Computed values

1. MoCoZn$_{2}$ in P4/mmm, +6.75% [001]/[110] shear strain: MACE-MPA-0 (machine-learned potential) strain-induced change in total energy 17.98 meV/atom, stress in shear 6.284 GPa
2. Li$_{6}$In$_{5}$Ga in P3m1: PBE a-axis length 4.817 Å, length of lattice vector c 11.73 Å, density 4.831 g/cm3, average distance from each atom to its closest neighbor 2.878 Å
3. In$_{2}$GaP$_{3}$ in Imm2, +1.5% uniaxial deformation along [100], cell otherwise fixed: GLLB-SC calculated min. direct gap 1.857 eV
4. β-cristobalite silicon dioxide in I$\bar{4}$2d, 2.5 GPa: PBEsol calculated min. direct gap 5.990 eV; vs expt.: SiO2 (P42/mnm) at ambient pressure: optical gap = 8.75 eV (single crystal, 290 K, optical absorption threshold)
5. Co$_{2}$Ni$_{2}$SiGe in Pm, +1.5% uniaxial deformation along [001], cell otherwise fixed: PBE (remark: doubtful) electronic DOS in a window of about ±0.4 eV centered on the Fermi energy 0.801 states/eV per atom
6. Ga2ScAlO6 in P1, +1% biaxial strain in the (100) plane: PBE0+D3(BJ)-ATM calculated E$_{g}$ 5.6 eV
7. copper indium oxide in P4mm: PBEsol electronic DOS in a window of about ±0.2 eV centered on the Fermi energy 0.356 states/eV per atom, average Fermi velocity 4.993 10⁵ m/s
8. PdNiSi2 in Pmc21, +2% uniaxial strain along [001]: MACE-MPA-0 (machine-learned potential) volume per atom 13 Å3/atom
9. AgCuHgI4 in P222: optB88-vdW+U (remark: doubtful) CBM effective mass 0.20 mₑ
10. NiAs-type AlAs in P63/mmc: GFN1-xTB (tight binding) (remark: doubtful: it relaxed to a cell whose proportions differ from the given one's by over 8%; without LO-TO splitting) top zone-centre optical mode 282 cm-1; vs expt.: AlAs (zinc blende, F-43m): highest zone-centre phonon = 363 cm⁻¹ (Raman)
11. Ni2ZnGe in Fm-3m: MACE-MPA-0 (machine-learned potential) volume per atom 12 Å3/atom
12. CrMoO$_{6}$, free-standing 2D crystal: LDA (remark: doubtful) work function Φ 8.4 eV
13. CrNbN$_{2}$ in R$\bar{3}$m: r2SCAN (remark: doubtful: it includes the strain energy of another functional's geometry) formation enthalpy -0.9 eV atom⁻¹
14. Cd$_{3}$Hg$_{2}$ZnTe$_{6}$ in P3m1: PBEsol (remark: doubtful: the gap is so narrow that the bands may be crossed or inverted) calculated E$_{g}$ 0.1 eV
15. antifluorite magnesium plumbide, with the lattice vectors of Mg$_{2}$Sn: PBEsol (remark: doubtful) electronic DOS in a window of about ±0.2 eV centered on the Fermi energy 0.079 states/eV per atom
16. Sn$_{3}$SiO$_{8}$ in Cmmm: PBE formation enthalpy -1.8 eV atom⁻¹
17. Mg$_{2}$GeSiO$_{6}$ in R3, (0001) in-plane biaxial strain of -3.6%: PBEsol volume per atom 9 Å3/atom
18. Ta$_{2}$Fe$_{3}$Ga in P6$_{3}$/mmc: PET-OMat-S (machine-learned potential) wavenumber of the lowest-lying optical phonon at the Brillouin zone centre (negative if imaginary) 60.05 cm-1
19. SbI$_{3}$Cl$_{8}$ in P$\bar{1}$, +1% uniaxial deformation along [100]: HSE06@PBE calculated E$_{g}$ 1.8 eV
20. cubic rhenium trioxide, (110) in-plane biaxial strain of +1%: PBEsol volume per atom 14 Å3/atom; vs expt.: unstrained ReO3 (Pm-3m): volume = 13.02 Å³/atom (diffraction)
21. RhCoIr2 in C2/m: PBEsol (remark: not the ground state) volume per atom 13 Å3/atom
22. Ti$_{3}$Mo$_{3}$C$_{2}$N$_{4}$ in P$\bar{3}$m1: PBEsol electronic DOS in a window of about ±0.4 eV centered on the Fermi energy 0.459 states/eV per atom, shear modulus (VRH average) 160.5 GPa, E$_{Hill}$ 410.8 GPa, elastic stiffness coefficient c$_{11}$ 496.5 GPa, elastic stiffness coefficient c$_{12}$ 175.0 GPa, elastic stiffness coefficient c$_{13}$ 203.2 GPa
23. Zr2N2O in I4/mmm: GW (G0W0@PBEsol) calculated E$_{g}$ 2.7 eV
24. NbVSe$_{5}$ in Cm: PBEsol net magnetization 0.1 μB/atom